We ran optB88-vdW on As in Cmce (at 2 GPa) and found that its atomic volume is 23.6 A^3/atom. As measured, As (Cmce) at ambient pressure has a volume of 22.13 Å³/atom (diffraction).